{"compound": "La2TiVO6", "space_group": "Fm-3m", "method": "LDA", "enthalpy of formation [eV/atom]": -3.4}
{"compound": "TiSi2-type titanium digermanide", "method": "PET-OMAD-S (machine-learned potential)", "enthalpy of formation [eV/atom]": -0.5}
{"compound": "siderite (iron carbonate)", "system": "FM ordering", "method": "GGA-PBEsol", "enthalpy of formation [eV/atom]": -1.2, "expt.": "FeCO3 (R-3c): formation enthalpy -740.6 kJ/mol (298 K)"}
{"compound": "InGaSeTe", "space_group": "Cm, no. 8", "method": "PBE+SOC", "remark": "doubtful: it includes the strain energy of another functional's geometry", "enthalpy of formation [eV/atom]": -0.3}
{"compound": "BaCaSn2O6", "space_group": "Imm2", "method": "GGA-PBEsol", "enthalpy of formation [eV/atom]": -2.3}
{"compound": "Pb₈S₂Se₃Te₃", "space_group": "Pm, no. 6", "method": "GGA-PBEsol", "enthalpy of formation [eV/atom]": -0.4}
{"compound": "Li₆CoMnN₄", "space_group": "I222, no. 23", "method": "WC", "remark": "doubtful", "enthalpy of formation [eV/atom]": -0.7}
{"compound": "YGaN2", "space_group": "P3m1", "method": "SCAN", "remark": "doubtful: it includes the strain energy of another functional's geometry", "enthalpy of formation [eV/atom]": -1.0}
{"compound": "InBSb₂", "space_group": "R3m, no. 160", "method": "GGA-PBE", "enthalpy of formation [eV/atom]": 0.4}
{"compound": "TiNbRu₂", "space_group": "P4/mmm, no. 123", "method": "GGA-PBE", "enthalpy of formation [eV/atom]": -0.5}
{"compound": "As2Sb2SeSTe4", "space_group": "Imm2", "method": "PET-OMat-S (machine-learned potential)", "enthalpy of formation [eV/atom]": 0.1}
{"compound": "ZnGeO₂", "space_group": "P4/nmm, no. 129", "method": "r²SCAN", "remark": "doubtful: it includes the strain energy of another functional's geometry", "enthalpy of formation [eV/atom]": -1.1}
{"compound": "PbSiC₂", "space_group": "R3m, no. 160", "method": "PBE+D3(BJ)", "remark": "doubtful: it includes the strain energy of another functional's geometry", "enthalpy of formation [eV/atom]": 0.8}
{"compound": "ordered Sn₀.₆₂₅Ge₀.₃₇₅", "space_group": "P4̄3m, no. 215", "method": "GGA-PBEsol", "enthalpy of formation [eV/atom]": 0.0}
{"compound": "SnO2", "space_group": "Pna21", "method": "RPBE", "remark": "doubtful: it includes the strain energy of another functional's geometry", "enthalpy of formation [eV/atom]": -1.2, "expt.": "SnO2 (tetragonal, P42/mnm): formation enthalpy -580.7 kJ/mol (298 K)"}
{"compound": "YAl2GaO6", "space_group": "R3", "method": "GGA-PBEsol", "enthalpy of formation [eV/atom]": -2.9}
{"compound": "Pb2SbNbO6", "space_group": "Amm2", "method": "GGA-PBEsol", "enthalpy of formation [eV/atom]": -1.7}
{"compound": "Ba₄MgCdSn₂", "space_group": "R3̄m, no. 166", "method": "SevenNet-0 (machine-learned potential)", "enthalpy of formation [eV/atom]": -0.5}
{"compound": "Hf₂ZrTi₂N₅", "space_group": "Imm2, no. 44", "method": "vdW-DF-cx", "enthalpy of formation [eV/atom]": -2.2}
{"compound": "Mo2IrCo", "space_group": "P3m1", "method": "MACE-MPA-0 (machine-learned potential)", "enthalpy of formation [eV/atom]": 0.1}
{"compound": "CaCu₅", "space_group": "P6/mmm, no. 191", "method": "LDA", "remark": "doubtful: it includes the strain energy of another functional's geometry", "enthalpy of formation [eV/atom]": -0.1}
{"compound": "ordered Sn₀.₁Si₀.₄Ge₀.₅", "space_group": "I4̄m2, no. 119", "method": "GGA-PBEsol", "remark": "doubtful: it includes the strain energy of another functional's geometry", "enthalpy of formation [eV/atom]": 0.1}
{"compound": "AlB₂PAs₂", "space_group": "P3m1, no. 156", "method": "MACE-MPA-0 (machine-learned potential)", "enthalpy of formation [eV/atom]": 0.0}
{"compound": "NiPt", "space_group": "R-3m", "method": "LDA", "enthalpy of formation [eV/atom]": 0.0, "expt.": "NiPt (P4/mmm): formation enthalpy -19 kJ/mol (298 K, calorimetry)"}
{"compound": "Li3PS2Se2", "space_group": "Fmm2", "method": "LDA", "remark": "doubtful: it relaxed to a cell whose proportions differ from the given one's by over 8%", "enthalpy of formation [eV/atom]": -0.9}
{"compound": "AlBP2", "space_group": "Pmma", "method": "rev-vdW-DF2", "enthalpy of formation [eV/atom]": 0.1}
{"compound": "Au2ZnSiS4", "space_group": "I-42m", "method": "GGA-PBEsol", "enthalpy of formation [eV/atom]": -0.3}
{"compound": "Au₃Ag₂In₂Sn₂", "space_group": "Imm2, no. 44", "method": "GGA-PBEsol", "remark": "doubtful: it includes the strain energy of another functional's geometry", "enthalpy of formation [eV/atom]": -0.1}
{"compound": "ordered WS₀.₅Se₁.₅", "space_group": "P3m1, no. 156", "method": "LDA", "remark": "doubtful: it includes the strain energy of another functional's geometry", "enthalpy of formation [eV/atom]": -0.7}
{"compound": "ZnSiO3", "space_group": "Imm2", "system": "started as Imm2", "method": "GGA-PBEsol", "enthalpy of formation [eV/atom]": -2.1, "expt.": "ZnSiO3 (phase not stated): formation enthalpy -1262 kJ/mol"}
{"compound": "antifluorite Na2S", "space_group": "Fm-3m", "method": "PET-OMAD-S (machine-learned potential)", "enthalpy of formation [eV/atom]": -1.1, "expt.": "formation enthalpy -373.2 kJ/mol (298 K)"}
{"compound": "Ge₂Al₂O₅", "space_group": "P3̄m1, no. 164", "method": "MACE-MPA-0 (machine-learned potential)", "remark": "doubtful: it includes the strain energy of another functional's geometry", "enthalpy of formation [eV/atom]": -1.9}